Calculated properties

With LDA, we obtain for Sr2ZrPdO6 [Fm-3m] an ω$_{max}$(Γ) of the simulation cell of 849.6 cm^-1.
With TM, we obtain for MgZrO$_3$ [R-3c] a formation energy per atom of -3.11 eV atom⁻¹.
With GFN1-xTB (tight binding), we obtain for hexagonal-diamond Ge [P63/mmc] (+2.4% biaxial strain in the (0001) plane) a volume per atom of 25.2 Å3/atom. In the lab, unstrained Ge (Fd-3m) shows a volume of 22.64 Å³/atom (298 K, diffraction).
Calculations on Si$_2$N$_2$O [Cmc2$_1$] (+1.5% isotropic strain within the (001) plane) with B1WC yield a calculated band-gap energy of 6.30 eV.
Calculations on Cd2SnSiAs4 [I-42m] (+2.4% uniaxial strain along [100]) with MACE-MPA-0 (machine-learned potential) yield a lowest zone-center optical phonon frequency (negative if imaginary) of 44.32 cm^-1.
Calculations on HgSiS [Pmn2$_1$] with r2SCAN yield a Debye temperature from elastic constants of 140.1 K.
Calculations on BaMgF$_4$ [Cmc2$_1$] with r²SCAN+D3(BJ)-ATM yield a direction-averaged optical dielectric constant of 2.226 and an orientationally averaged refractive index in the long-wavelength limit of 1.492. In experiments on BaMgF4 (Cmc21), the refractive index is 1.458 (at 1064 nm, along c).
Calculations on Cd2Hg3Zn3Te8 [P3m1] with r²SCAN+rVV10 yield a formation energy per atom of -0.36 eV atom⁻¹.
With r²SCAN+SOC, we obtain for HfNb$_3$PtIn [P1] (remark: doubtful: it includes the strain energy of another functional's geometry) a formation energy per atom of -0.30 eV atom⁻¹.
With PBEsol, we obtain for Mg4SnS5 [Immm] a formation energy per atom of -1.24 eV atom⁻¹.
Calculations on Fe$_5$Si [Cmmm] with PET-OMat-S (machine-learned potential) yield a volume per atom of 11.1 Å3/atom.
With LDA, we obtain for rock-salt CaTe [Fm-3m] a calculated band-gap energy of 1.27 eV. Experiment gives CaTe (Fm-3m) an optical gap of 4.1 eV.